SrLiZn2Ga (space group Imm2) by PET-MAD-S 1.6 (machine-learned potential) → formation energy -0.3 eV/atom
rhombohedral lanthanum orthoferrite (space group R-3c) by DFT-LDA → magnetic moment 0.7 μB/atom [experimental value: LaFeO3 (orthorhombic perovskite, Pnma): saturation moment per atom 0.0088 μB (single crystal, in a saturating field, weak ferromagnetic moment of canted antiferromagnet, bulk)]
HfZrCSe (space group P63mc), in the HfZrCS lattice by hybrid DFT (HSE06) → calculated band gap 0.0 eV
CdI2-type hafnium disulphide, [11-20] axis strained uniaxially by -4.5% by rev-vdW-DF2 → lowest optical phonon at the zone centre (negative if imaginary) 144.7 cm⁻¹, mean lattice thermal conductivity at 300 K 13.46 W/(m K), mean lattice thermal conductivity at 300 K with a single isotope of each element 13.56 W/(m K)
CaLaAgSe3 (space group P21/m) by DFT (PBEsol) → bulk modulus 50 GPa
PbO (space group I4/m) by hybrid DFT (HSE06) → calculated smallest direct gap 2.385 eV [experimental value: PbO (P4/nmm): smallest direct gap 2.84 eV (300 K, optical absorption)]
AsP (space group P-3m1), at 2 GPa by r2SCAN+D3(BJ) → change in volume -9.688 %
tritin tetraoxide (Sn3O4) (space group P21/c), [001] axis strained uniaxially by -1% by r2SCAN+rVV10 → volume 16 Å³/atom
HfTiZr6Pd4 (space group I4mm) by DFT (r2SCAN) → density of states within about 0.4 eV of the Fermi level 0.692 states/eV per atom, highest zone-centre vibration of the computed cell 238.8 cm⁻¹, energy of mixing from HfZr3Pd2 and TiZr3Pd2 in the P4mm structure 3.940 meV/atom
La2AgGa3 (space group Cm) by AM05 (remark: doubtful: it includes the strain energy of another functional's geometry) → formation energy -0.6 eV/atom
NiPtF6 (space group R-3) by hybrid DFT (HSE06) → calculated band gap 4.4 eV
RbLi2AsBr6 (space group R-3) by optB88-vdW → elastic constant C13 9.62 GPa, elastic constant C33 22.24 GPa, elastic constant C44 6.22 GPa, Poisson's ratio (Hill average) 0.288, longitudinal speed of sound in a polycrystal 2.855 km/s, transverse speed of sound in a polycrystal 1.556 km/s
CaZnPtGe2 (space group I-4m2) by PET-OMAD-S (machine-learned potential) → volume 18 Å³/atom
CsBaSrO6I (space group R3) by SevenNet-0 (machine-learned potential) → elastic constant C44 16.46 GPa, highest zone-centre vibration of the computed cell 651.7 cm⁻¹, energy of mixing from CsSr2O6I and CsBa2O6I in the R3 structure 4.183 meV/atom, Poisson's ratio (Hill average) 0.323, longitudinal speed of sound in a polycrystal 3.960 km/s, transverse speed of sound in a polycrystal 2.026 km/s
Gd3Na2InS6 (space group C2/m) by DFT (PBEsol) → density 4.821 g/cm³, mean distance to the nearest neighbour 2.804 Å, lattice constant a 6.903 Å, lattice constant b 11.96 Å, lattice constant c 7.259 Å, β of the conventional cell 108.5 °
BaPdO3 (space group R-3) by DFT (PBEsol) (remark: without LO-TO splitting) → highest zone-center phonon 624 cm-1